DFT-PBEsol gives Hf2Ti2Ru in R-3m, no. 166 (remark: without LO-TO splitting) a highest optical phonon frequency at Γ of 239 1/cm.
r2SCAN0 predicts that ScInNb2O8 in P2, no. 3 has a calculated energy gap of 5.99 eV.
DFT (r2SCAN) gives TaAl in Cmmm an intrinsic resistivity at 300 K of 9.4 micro-ohm cm. Experiment gives TaAl (phase not stated) a resistivity of 27 μΩ cm.
DFT-PBEsol predicts that Mn5Si in Cmmm, no. 65 has a density of electronic states g(E) within roughly 0.2 eV on either side of the Fermi level of 1.206 states/eV per atom, a spin polarisation in the vicinity of the Fermi level of 41.60 % and a largest single-site spin moment (m_max) of 2.174 μB.
HSEsol predicts that Mg3BN3 in P63/mmc, no. 194 ((10-10)-plane biaxial strain: +0.8%) has a calculated energy gap of 2.46 eV.
hybrid DFT (HSE06) gives Ga3AsBi2 in Cmc21 a density of electronic states g(E) within roughly 0.4 eV on either side of the Fermi level of 0.034 states/eV per atom.
DFT-PBEsol gives K2ThCl4IBr in Cm, no. 8 (remark: doubtful: two programs disagree under PBEsol) a hole effective mass (harmonic mean over directions) of 7.861 m₀.
hybrid DFT (HSE06) predicts that Zn3Ga3Sb2AsS3 in Cm has a calculated energy gap of 1.06 eV.
DFT (r2SCAN) gives AlGaNb2O8 in Cm a mean atomic volume of 12.1 Å³/atom.
r2SCAN-L predicts that CdAgCl3 in P-31m, no. 162 has an electron band mass of 0.35 m₀.
hybrid DFT (HSE06) predicts that SrScZn2Ga2 in P-3m1 (on the lattice of SrYZn2Ga2) has a calculated energy gap of 0.00 eV.
DFT-PBEsol predicts that AuGaS2 in I-42m, no. 121 has an E_form of -0.38 eV per atom.
revTPSS predicts that YCoSi in P4/nmm, no. 129 has a magnetization M of 0.03 Bohr magnetons per atom.
DFT (r2SCAN) gives NbW4Mo in C2/m (at 4 GPa) a unit-cell parameter a of 9.504 Å, a b of 4.488 Å, a c-axis length of 5.479 Å, a mass density of 16.06 g cm⁻³, a mean nearest-neighbour distance of 2.735 Å and a minimum first-shell distance around Nb of 2.739 Å.
HSEsol gives Sc3ZnGa2 in P4/mmm a density of electronic states g(E) within roughly 0.2 eV on either side of the Fermi level of 0.384 states/eV per atom.
DFT (LDA) gives Ga2Se2Te in R-3m (+1% biaxial strain in the (0001) plane, other dimensions held) (remark: without LO-TO splitting) a highest optical phonon frequency at Γ of 225 1/cm.
DFT (r2SCAN) gives NbRuIrCo in Pmmm, no. 47 (at a pressure of 1.5 GPa) a calculated energy gap of 0.00 eV.
hybrid DFT (HSE06) predicts that Ti2AlSn in I-4m2, no. 119 has a c13 of 50.85 GPa, a c33 of 254.4 GPa, a c44 of 68.42 GPa, a Voigt-Reuss-Hill Poisson ratio ν_VRH of 0.241, a vL (polycrystal) of 6.269 km s⁻¹ and an aggregate shear-wave velocity VS of 3.661 km s⁻¹.
DD-PBE0 gives MgCdSi2As4 in I-4 a calculated energy gap of 1.72 eV.
SevenNet-0 (machine-learned potential) gives CsNaHgS2 in I-4m2, no. 119 an E_form of -0.78 eV per atom.
DFT (LDA) gives Hf3N4 in R-3m, no. 166 a calculated Eg (direct) of 1.316 eV. Experimentally, Hf3N4 (I-43d) has a band gap of 2.05 eV (soft X-ray absorption and emission spectroscopy).
LDA+SOC gives PdCu7 in Fm-3m, no. 225 a calculated energy gap of 0.00 eV.
DFT (LDA) predicts that Ba2STe in R3m has a mean atomic volume of 35.6 Å³/atom.
hybrid DFT (HSE06) predicts that Sr2CuO3 in Immm, no. 71 has an E_form of -2.06 eV per atom.
DFT-PBEsol predicts that ordered Al2Hf0.5Ti0.5O5 in Amm2, no. 38 has an incompressibility of 186 GPa.
DFT-PBEsol gives ordered Cd0.5Hg0.5S0.5Te0.5 in R3m, no. 160 a minimum optical phonon frequency ω_min at the Γ point (imaginary modes negative) of 17.03 1/cm.
HISS predicts that Mg6SSe2Te3 in Pm, no. 6 has a mean atomic volume of 28.9 Å³/atom.
hybrid DFT (HSE06) predicts that NH4At in Imm2, no. 44 (+2% (001) biaxial strain, out-of-plane dimension fixed) has a calculated Eg (direct) of 3.838 eV.
DFT (r2SCAN) predicts that ZrTiSi2 in Amm2 has a mean atomic volume of 16.3 Å³/atom.
r2SCAN+D3(BJ) predicts that Na2YScS4 in P2/m, no. 10 (remark: doubtful: it includes the strain energy of another functional's geometry) has an E_form of -2.17 eV per atom.
DFT-PBEsol gives CsNaCdSe2 in I-4m2, no. 119 a mass density of 4.765 g cm⁻³, a mean nearest-neighbour distance of 2.964 Å, a unit-cell parameter a of 4.521 Å, a c-axis length of 14.54 Å and an average distance from the Se site to its 4 nearest neighbors of 2.754 Å.
DFT (r2SCAN) predicts that Ti2CuAg3 in P-6m2, no. 187 has a mean atomic volume of 16.0 Å³/atom.